First-principles data

Formula	Space group	System	Method	Volume [Å³ per atom]	measured
Rb2Eu2OTe2	I4/mmm	-	r2SCAN+rVV10	32.4	-
Li$_{2}$ZrTiO$_{4}$ (lithium zirconium titanium oxide)	I-4m2	-	r2SCAN	9.6	-
AgAl3Te5	P21	-	r2SCAN	31.6	-
Na$_{2}$BeH$_{4}$ (sodium beryllium hydride)	P-3m1	-	r2SCAN	11.0	-
MnPt$_{3}$O$_{6}$ (manganese platinum oxide)	Cmmm	-	r2SCAN+U	11.4	-
CsNaCo4As4	P4/mmm	-	r2SCAN	19.1	-
Ir$_{5}$Si$_{3}$ (iridium silicide)	Pbam	-	r2SCAN	13.7	-
RuSi2	Fm-3m	-	r2SCAN	14.9	-
BiSb$_{3}$Te$_{6}$	R3m	-	r2SCAN+rVV10	33.4	-
CsSc2InSe4	R-3m	-	r2SCAN+rVV10	26.8	-
AgYSe$_{2}$ (silver yttrium selenide)	P-3m1	-	PBEsol	22.9	-
Na$_{2}$Mn(SO$_{4}$)F$_{2}$	C2/m	-	r2SCAN	12.5	-
LiAgTe	I4/mmm	-	r2SCAN+rVV10	32.3	-
ScCoSi (scandium cobalt silicide)	P4/nmm	-	r2SCAN	15.1	-
Mg$_{4}$CdS$_{5}$ (magnesium cadmium sulfide)	I4/m	-	HSEsol	17.8	-
La$_{2}$TeI$_{2}$	R-3m	-	r2SCAN+rVV10	38.8	-
ZnCo4O5	I-4	-	PBE+U	12.3	-
HB3O4	I212121	-	r2SCAN	21.6	-
TlLuTeSe	P21/m	-	r2SCAN+rVV10	30.2	-
Ti7Ni2Sb8	Cm	-	r2SCAN	20.7	-
LuAc2ScO6	C2/m	-	HSE06	14.5	-
CaSc$_{2}$F$_{8}$ (calcium scandium fluoride)	C2/m	-	r2SCAN	11.0	-
Pb$_{2}$FeTaO$_{6}$ (lead iron tantalum oxide)	R3	-	r2SCAN	13.0	-
Cu$_{2}$PdCl$_{6}$ (copper palladium chloride)	C2/m	-	r2SCAN+rVV10	22.1	-
CuGaS$_{2}$ (copper gallium sulfide)	Pmc2$_{1}$	-	r2SCAN	18.6	CuGaS2 (I-42d): volume = 18.75 Å³/atom (diffraction)
NaLa$_{2}$FeO$_{6}$ (sodium lanthanum iron oxide)	R-3	-	r2SCAN+U	12.3	-
ThGe$_{2}$ (thorium germanide)	Cmmm	-	r2SCAN	23.5	-
RbAl$_{2}$PS$_{6}$	I422	-	r2SCAN	29.3	-
L10 CoPd	-	-	r2SCAN	13.1	-
Zr$_{2}$Ir$_{7}$Te (zirconium iridium telluride)	I4/mmm	-	PBE	17.9	-
MnAu$_{2}$F$_{8}$ (manganese gold fluoride)	P2$_{1}$/c	-	r2SCAN+U	14.8	-
Sc2NiIr4PtB2	P4/mbm	no spin	r2SCAN	13.3	-